Simulation summary

Formula; Space group; System; observed; Theory; Remark; Result
C2H12B2N2; P2_1/c; under 6 GPa pressure; -; ωB97X; -; computed band gap 12.66 eV
Pb2Cd2SSe3; Cm; -; -; PBEsol; -; hole mass (harmonic mean over directions) 0.415 m_e
La8Sc2Sb2SeS3; C2/m; fixed La8Al2Sb2SeS3 cell; -; r2SCAN; -; "mean distance to the nearest neighbour 3.042 Å; mean distance from the Sc site to its 6 nearest neighbours 3.251 Å"
V2GaC; P63/mmc; -1% biaxial strain in the (0001) plane; unstrained V2GaC (P63/mmc): a = 2.937, c = 12.875 Å (295 K, powder XRD), density = 6.39 g/cm³ (theoretical density from lattice parameters); r2SCAN; -; "lattice constant a 2.888 Å; lattice constant c 12.88 Å; density 6.551 g/cm³; mean distance to the nearest neighbour 2.175 Å; shortest distance from Ga to its first shell of neighbours 2.690 Å; longest distance from Ga to its first shell of neighbours 2.888 Å"
C4H8N2O2Se; P-1; under 3 GPa pressure; -; HSE06+D3; doubtful; mean electron effective mass 2.67 electron masses
In3AsS3; Cm; -2.25% biaxial strain parallel to (010); -; HSE06; -; "longest distance from As to its first shell of neighbours 2.601 Å; strain normal to the (010) plane 0.918 %"
Pb2GeI6; R-3m; -; -; HSE06; -; "computed smallest direct gap 2.413 eV; hole mass (harmonic mean over directions) 0.745 m_e"
Nb8Ru3Zn; P4/mmm; -; -; PBEsol; -; computed band gap 0.00 eV
LaPtGa2; Cmmm; -4.5% biaxial strain in the (010) plane; -; r2SCAN; -; "lattice constant a 4.106 Å; lattice constant b 18.93 Å; lattice constant c 4.123 Å; density 9.809 g/cm³; mean distance to the nearest neighbour 2.671 Å; shortest distance from Pt to its first shell of neighbours 2.524 Å"
GeSi5N8; F-43m; -; -; PBEsol; -; mean electron effective mass 0.41 electron masses
Ti8Ir; I4/mmm; under 8 GPa pressure; -; MS0; -; computed band gap 0.00 eV
Hf3TaC4; Pm-3m; -; -; TPSS; -; density of states within about 0.2 eV of the Fermi level 0.177 states/eV per atom
Ag2CuIn; P3m1; at 8 GPa; -; r2SCAN; doubtful; "density of states within about 0.2 eV of the Fermi level 0.244 states/eV per atom; mean Fermi velocity 11.33 10⁵ m/s"
Tl2CaPbBr6; Fm-3m; -; -; PBEsol; -; mean electron effective mass 0.51 electron masses
MgAgZn2S4; Ama2; -; -; r2SCAN; -; "density 3.843 g/cm³; mean distance to the nearest neighbour 2.351 Å; lattice constant a 7.727 Å; lattice constant b 7.886 Å; lattice constant c 11.10 Å; mean distance from the S site to its 4 nearest neighbours 2.396 Å"
In2Al3As3Sb2; Imm2; +1.5% biaxial strain parallel to (001); -; r2SCAN; -; mean electron effective mass 0.08 electron masses
AgScTeS; I2_12_12_1; -; -; PET-OMat-S+D3(BJ) (machine-learned potential); -; formation energy -0.86 eV per atom
BaIrF6; R-3m; -; -; PBEsol; -; "density of states within about 0.2 eV of the Fermi level 0.933 states/eV per atom; spin polarisation near the Fermi level -97.89 %; largest spin moment on one atom 0.687 μB"
Zr2SiGe3; C2; fixed Ti2SiGe3 cell; -; r2SCAN; -; "mean distance to the nearest neighbour 2.587 Å; mean distance from the Zr site to its 10 nearest neighbours 2.764 Å"
W3Se4; P6_3/m; -; -; PBEsol; -; lowest optical phonon at the zone centre (negative if imaginary) 47.44 cm⁻¹
Nb6AlPb; Pm-3; -; -; PBEsol; -; density of states within about 0.2 eV of the Fermi level 1.391 states/eV per atom
NaClF6; R-3; -; -; PET-MAD-S 1.6+D3(BJ) (machine-learned potential); -; "elastic constant C44 14.07 GPa; Poisson's ratio (Hill average) 0.366; longitudinal speed of sound in a polycrystal 3.512 km/s; transverse speed of sound in a polycrystal 1.617 km/s; elastic Debye temperature 235.7 K"
V2Pt3; Immm; at 3 GPa; -; r2SCAN; -; "lattice constant a 2.700 Å; lattice constant b 3.813 Å; lattice constant c 13.77 Å; density 16.10 g/cm³; mean distance to the nearest neighbour 2.655 Å; shortest distance from Pt to its first shell of neighbours 2.648 Å"
Na2SiMoN4; I-4; +1.5% biaxial strain parallel to (001); -; HSE06; doubtful; hole mass (harmonic mean over directions) 1.665 m_e